Calculated properties

Task: estimate the SCAN+rVV10 result for hexagonal SnNi3 (P6_3/mmc).
Answer: cell volume per atom 12.3 Å³/atom
In experiments on it, the volume is 12.89 Å³/atom (diffraction).

Q: What does r2SCAN give for orthorhombic Ga2RuNiSc2 (Pmma) (1 + 1 superlattice)?
A: The cell volume per atom is 15.7 Å³/atom.

Q: What does r2SCAN give for monoclinic ZnAlY6Mg4 (P2/m) (1 + 1 superlattice)?
A: The calculated density is 3.865 g cm⁻³, the avg. NN distance rNN is 3.188 Å, the a-axis length is 6.466 Å, the unit-cell edge length b is 5.264 Å, the c-axis lattice parameter is 9.125 Å and the conventional unit-cell parameter β is 90.02 deg.

Q: What does LDA give for GeSnC (I41md) (remark: doubtful: it includes the strain energy of another functional's geometry)?
A: The formation energy per atom is 0.86 eV atom⁻¹.

Task: estimate the r2SCAN result for Mn3Fe3Co2 (Pmm2) (1 + 1 superlattice).
Answer: formation energy per atom 0.46 eV atom⁻¹

Q: What does LDA give for cubic AlNiFe2 (F-43m)?
A: The D(E) averaged from about 0.4 eV below to about 0.4 eV above EF is 0.774 states/eV per atom, the spin polarisation in the vicinity of the Fermi level is -31.23 % and the maximum site-projected spin moment is 2.521 μ_B.

Task: estimate the HSE06 result for orthorhombic PdNiCaGeSi (Pma2) (2 + 2 superlattice).
Answer: cell volume per atom 16.9 Å³/atom

Task: estimate the PBEsol result for Co4Fe2AlGa (Pmmn) (2 + 2 superlattice).
Answer: formation energy per atom -0.30 eV atom⁻¹